Computed values

Calculations on TaY₃O₇ (space group Cmcm, #63) with DFT (PBE) (remark: doubtful: it includes the strain energy of another functional's geometry) yield a structural energy difference relative to the C2221 form of 4.95 meV atom⁻¹.
With DFT (PBE), we obtain for hafnium germanate (space group P4̄m2, #115) a lowest optical-branch frequency at the BZ center (negative for an imaginary mode) of 80.61 cm^-1.
With HSE06 hybrid DFT, we obtain for YGa₂B₃N₆ (space group P3m1, #156) a calculated band gap of 1.96 eV.
Calculations on V₆O₇F₅ (space group Amm2, #38) (Amm2 order with 60% unlike pairs) with r2SCAN meta-GGA yield a calculated band gap of 0.00 eV.
Calculations on cubic silver oxide (space group Pn3̄m, #224) with PET-OMat-S (machine-learned potential) yield an elastic stiffness constant C11 of 69.48 GPa, an elastic stiffness constant C12 of 74.27 GPa and an elastic stiffness constant C44 of 3.36 GPa.
Calculations on Al₂GaB₃N₆ (space group P3m1, #156) (+3% shear strain between [11-20] and [1-100]) with r2SCAN meta-GGA yield a calculated band gap of 4.05 eV.
Calculations on a two-dimensional crystal of silicon phosphide (on the lattice of GeP) with HSE06@PBE yield a CBM depth below vacuum of 3.76 eV.
Calculations on SI (space group Aea2) with PET-OMAD-S+D3(BJ) (machine-learned potential) yield an average volume per atom of 27.6 Å³ per atom.
Calculations on Se (space group P21/c) with rev-vdW-DF2 yield an average volume per atom of 29.4 Å³ per atom. Experimentally, Se (P21/c) has a volume of 29.25 Å³/atom (150 K, diffraction).
Calculations on Ga₂TeSe (space group P6̄m2, #187) (-3% biaxial strain in the (0001) plane) with PBEsol+D3(BJ) yield a calculated minimum direct energy gap of 0.639 eV. Experiment gives GaTe0.5Se0.5 (alloy, monoclinic, C2/m) a band gap of 1.8 eV (nanostructure, photoluminescence).
With GFN1-xTB (tight binding), we obtain for WNbS₄ (space group Cm, #8) (-4.5% uniaxial strain along [010]) a density of states within about 0.2 eV of the Fermi energy of 0.619 states/eV per atom, an E_strain of 16.84 meV atom⁻¹ and a uniaxial stress (+ tensile, − compressive) of -8.113 GPa.
Calculations on a two-dimensional crystal of Sn₂ZrHfSe₈ (-1.5% biaxial strain in its plane) with DFT-LDA (remark: doubtful) yield a density of states within about 0.2 eV of the Fermi energy of 0.196 states/eV per atom.
Calculations on CuGaBr4 (space group C2/m) (-1% uniaxial strain along [010]) with DFT-LDA yield an E_strain of 0.440 meV atom⁻¹ and a uniaxial stress (+ tensile, − compressive) of -0.643 GPa.
Calculations on cubic gallium nitride with vdW-DF-cx yield an average volume per atom of 11.7 Å³ per atom. Experimentally, GaN (P63mc) has a volume of 11.52 Å³/atom (diffraction).
Calculations on In₈GeSiO₁₆ (space group P1̄, #2) (at 4 GPa) with DFT (PBEsol) yield a calculated minimum direct energy gap of 1.193 eV.
With DFT (PBEsol), we obtain for cubic rhenium trioxide (at 5 GPa) an orientationally averaged unscreened plasma frequency of 5.813 eV and a direction-averaged ρλ of 13.01 10⁻¹⁶ Ω m². Experimentally, ReO3 (Pm-3m) has a plasma energy of 5.5 eV (by Drude analysis of optical data, on a bulk sample).
With DFT (PBE), we obtain for NbLaPb₂O₆ (space group C2/m, #12) (+1% biaxial strain in the (010) plane, other dimensions held) an effective mass of electrons of 0.37 m₀.
Calculations on titanium aluminum carbide 312 (space group P6₃/mmc, #194) (+0.5% biaxial strain in the (0001) plane) with DFT (PBEsol) yield an average volume per atom of 12.5 Å³ per atom.
Calculations on Ru₃LaSi₂ (space group P6/mmm, #191) (+1.5% biaxial strain in the (0001) plane) with DFT (PBEsol) (remark: doubtful) yield a c lattice constant of 3.513 Å and an out-of-plane strain ε⊥ for the (0001) orientation of -2.244 %. Experimentally, unstrained Ru3LaSi2 (P6/mmm) has a = 5.676, c = 3.558 Å (powder XRD at room temperature).
With DFT (PBEsol), we obtain for HAlO2 (space group Pa-3) a directionally averaged hole effective mass (harmonic mean) of 1.082 m₀.
With PBEsol+U, we obtain for HFeO₂ (space group P1̄, #2) (at 6 GPa) a largest local magnetic moment (spin contribution) of 4.199 μB. Experiment gives HFeO2 (Pnma) at ambient pressure an ordered moment of 4.45 μB (powder, for Fe, neutron diffraction).
Calculations on Al₂PAs (space group R3̄m, #166) (-1% biaxial strain in the (0001) plane) with DFT (PBE) yield an average volume per atom of 17.2 Å³ per atom.
With DFT-LDA, we obtain for Ag₂LiH₆ (space group P321, #150) (-1.5% biaxial strain in the (10-10) plane) an average volume per atom of 8.4 Å³ per atom.
Calculations on SnReSe4 (space group P-3m1) (at 1 GPa) with rev-vdW-DF2 yield an average volume per atom of 22.7 Å³ per atom.